Simulation summary

Ca-Ag-Ga compound Ca₃Ag₂Ga (No. 123)
functional: LDA
E_f: -0.38 eV/atom

MgCdZnO3 (P63mc)
functional: PET-OMAD-S (machine-learned potential)
lowest zone-centre optic mode frequency (negative when imaginary): 36.86 cm⁻¹
isotropic average of the lattice thermal conductivity tensor at 300 K: 13.51 W/m·K
basal-plane (⊥ c) lattice thermal conductivity at T = 300 K: 15.73 W/m·K
lattice contribution to the c-axis thermal conductivity at 300 K: 9.049 W/m·K
lattice thermal conductivity (κxx + κyy + κzz)/3 at 300 K with one isotope per element: 14.17 W/m·K

L12 MnNi3 (Pm-3m)
functional: MVS
density of electronic states g(E) within roughly 0.2 eV on either side of the Fermi level: 0.721 states/eV per atom
mean carrier speed at the Fermi energy: 3.557 10⁵ m/s
spin polarisation of the electronic states near the Fermi level: -56.19 %
maximum site-projected spin moment: 3.559 Bohr magnetons
expt.: ordered moment 3.5 μB (for Mn, roughly)

strontium magnesium oxide (Sr₅MgO₆) (No. 12), +2% biaxial strain in the (100) plane
functional: LDA
theoretical VBM–CBM gap: 3.23 eV

calcium hafnium sulfide (Ca₆HfS₈) (No. 225)
functional: PET-OMat-S (machine-learned potential)
Hill shear modulus: 33.88 GPa
VRH Young's modulus: 83.42 GPa
elastic tensor component C11: 107.8 GPa
elastic tensor component C12: 23.63 GPa
elastic tensor component C44: 29.31 GPa
Poisson's ratio νH in the Hill approximation: 0.231

chalcopyrite-type LiPN₂
functional: PBEsol
elastic-constant Debye temperature TD: 907.0 K

calcium silver copper silicide (CaAgCuSi₂) (No. 119), at 1.5 GPa
functional: PBEsol
lowest zone-centre optic mode frequency (negative when imaginary): 109.6 cm⁻¹

Hf₄AlAsN₂ (No. 187)
functional: HISS
theoretical VBM–CBM gap: 0.00 eV

cesium silver telluride (CsAgTe) (No. 187)
functional: LDA
electron effective mass: 0.09 m₀

ScTiCu4Al2 (P4/mmm)
functional: PBEsol
remark: without LO-TO splitting
top zone-centre optical mode: 325 cm⁻¹

ordered Ga₂CS₀.₅Se₀.₅ (No. 82)
functional: PBEsol
static dielectric constant κ: 13.7

magnesium scandium aluminum sulfide (MgScAlS₄) (No. 74)
functional: PBEsol
remark: without LO-TO splitting
top zone-centre optical mode: 420 cm⁻¹

Ru-Co-Al compound RuCoAl₂ (No. 225)
functional: LDA (VWN)
density of electronic states g(E) within roughly 0.2 eV on either side of the Fermi level: 0.606 states/eV per atom
mean carrier speed at the Fermi energy: 4.382 10⁵ m/s

GaB2N2P (I-4m2), +2.4% biaxial strain in the (001) plane, other dimensions held
functional: PET-OMat-S (machine-learned potential)
E(ε) − E(0): 14.72 meV/atom
avg. in-plane stress (+ = tension): 9.579 GPa

Mg-Ti-Pt compound MgTiPt₆ (No. 123)
functional: HSE06
E_f: -0.90 eV/atom

KYPo₂ (No. 194)
functional: LDA+SOC
remark: doubtful: it includes the strain energy of another functional's geometry
E_f: -1.02 eV/atom

Ti-W-Ni compound Ti₂WNi (No. 123)
functional: r²SCAN
volume per atom: 14.7 Å³ per atom

In₂AlP₂As (No. 119), at 2 GPa
functional: PBEsol
lowest zone-centre optic mode frequency (negative when imaginary): 49.76 cm⁻¹
isotropic average of the lattice thermal conductivity tensor at 300 K: 17.50 W/m·K
basal-plane (⊥ c) lattice thermal conductivity at T = 300 K: 20.16 W/m·K
lattice thermal conductivity (κxx + κyy + κzz)/3 at 300 K with one isotope per element: 17.52 W/m·K

AlB2-type yttrium diboride
functional: PBEsol
300 K lattice-scattering resistivity in the basal plane: 11.94 μΩ·cm
phonon-limited electrical resistivity ρc at 300 K: 14.42 μΩ·cm
electron-phonon coupling parameter: 0.375
electron mean free path at 300 K: 10.18 nm
expt.: resistivity 39 μΩ cm (AlB2 type, single crystal, in the basal plane), resistivity 39 μΩ cm (300 K)

ilmenite-type ZnTiO3 (R-3)
functional: r²SCAN
a: 5.071 Å
c-axis lattice parameter: 13.87 Å
D_calc: 5.199 g cm⁻³
⟨dNN⟩: 1.900 Å
d_min(Zn–any atom): 2.019 Å
expt.: a = 5.079, c = 13.927 Å (ilmenite), density 5.16 g/cm³

In5N4P (R3m), -0.75% uniaxial strain along [0001]
functional: GFN1-xTB (tight binding)
volume per atom: 19.0 Å³ per atom

In5P4Sb (Imm2)
functional: PET-MAD-S 1.6 (machine-learned potential)
volume per atom: 27.3 Å³ per atom

Ge₇C (No. 38), -0.8% biaxial strain in the (001) plane
functional: r²SCAN
a: 3.803 Å
unit-cell parameter b: 7.605 Å
c-axis lattice parameter: 10.94 Å
D_calc: 5.464 g cm⁻³
⟨dNN⟩: 2.233 Å
shortest C–neighbor distance in the first coordination shell: 2.078 Å

Zr3S2Se4 (R3), +2% uniaxial strain along [0001]
functional: GFN1-xTB (tight binding)
remark: doubtful: it relaxed to a cell whose proportions differ from the given one's by over 8%
E(ε) − E(0): 1.248 meV/atom
uniaxial stress (+ tensile, − compressive): 0.842 GPa

Sr2AlVO6 (Fm-3m)
functional: PBEsol
D_calc: 5.350 g cm⁻³
⟨dNN⟩: 2.040 Å
a: 7.568 Å
average V-site bond length (6 nearest neighbors): 1.877 Å

monoclinic gallium sesquioxide, +2.4% biaxial strain in the (100) plane
functional: r2SCAN+D4
lowest zone-centre optic mode frequency (negative when imaginary): 108.7 cm⁻¹
ε∞ (isotropic average): 3.819
directionally averaged long-wavelength refractive index: 1.954
expt.: unstrained Ga2O3 (C2/m): electronic permittivity 3.61, refractive index 1.92 (at 589 nm)

CuGa₃Sb₂Se₂ (No. 115)
functional: PBEsol
elastic tensor component C44: 36.05 GPa
Poisson's ratio νH in the Hill approximation: 0.296
polycrystalline P-wave velocity: 4.133 km s⁻¹
shear sound speed (polycrystalline): 2.224 km s⁻¹
elastic-constant Debye temperature TD: 253.0 K

stannite copper cadmium tin selenide, -3.6% biaxial strain in the (100) plane, other dimensions held
functional: HSE06
theoretical minimum direct energy gap: 0.789 eV
E(ε) − E(0): 27.41 meV/atom
avg. in-plane stress (+ = tension): -5.276 GPa
expt.: unstrained Cu2CdSnSe4 (tetragonal, I-42m): band gap 0.89 eV

Ge₂Sn (No. 44)
functional: MS2
theoretical VBM–CBM gap: 0.00 eV

HfSeTe (No. 186)
functional: BEEF-vdW
density of electronic states g(E) within roughly 0.2 eV on either side of the Fermi level: 0.191 states/eV per atom

CaScAu2Ga2 (P-3m1)
functional: HSE06
remark: without LO-TO splitting
top zone-centre optical mode: 226 cm⁻¹

Nb-V-Mn compound Nb₂VMn₃ (No. 123)
functional: MACE-MPA-0 (machine-learned potential)
B0: 233 GPa